Simulation summary

orthorhombic NaW2O5(AsO4) (P2_12_12_1) by HSE06 hybrid DFT => computed E_gap 3.25 eV
YTh2GeSi4 (Fdd2) by HSE06 hybrid DFT => computed E_gap 0.00 eV
trigonal Ba2In2Ta2O9 (P-3m1) by G0W0 with spin-orbit coupling => computed E_gap 3.39 eV
orthorhombic Ca7Zn8PdO16 (Pmn2_1) by r²SCANh => computed E_gap 2.80 eV
beta-V2O5 by DD-RSH-CAM => computed E_gap 3.84 eV; vs experiment: V2O5 (orthorhombic alpha-V2O5, Pmmn): optical gap = 2.47 eV (powder, UV-Vis absorption)
tetragonal AgIn2SbTe2 (I-4m2) by HSE06+D3 => computed E_gap 0.63 eV
La6WN8 (Fm-3m) by r2SCAN meta-GGA => computed E_gap 0.66 eV
orthorhombic FeRuAl4 (F222) by HSE06 hybrid DFT => computed E_gap 0.17 eV
1T-MoS2 (P-3m1) by r²SCAN+rVV10 => computed E_gap 0.00 eV
La3GaC (Pnma) by DFT (PBEsol) => computed E_gap 0.00 eV
rhombohedral HgSnF6 (R-3), start: HSE06 by GW (G0W0@HSE06) => computed E_gap 6.85 eV
trigonal Sr21Zn41Si3P40 (P3) by LAK => computed E_gap 0.56 eV
RhTi3V4S14 (P3) by HSE06 hybrid DFT => computed E_gap 0.70 eV
triclinic Mg2S2Cl3 (P-1) by HSE06 hybrid DFT => computed E_gap 3.15 eV
WBSeS2 (R3m) by HSE06+D3 => computed E_gap 1.34 eV
orthorhombic CsCuHfTeS2 (Cmcm) by HSE06 hybrid DFT => computed E_gap 0.47 eV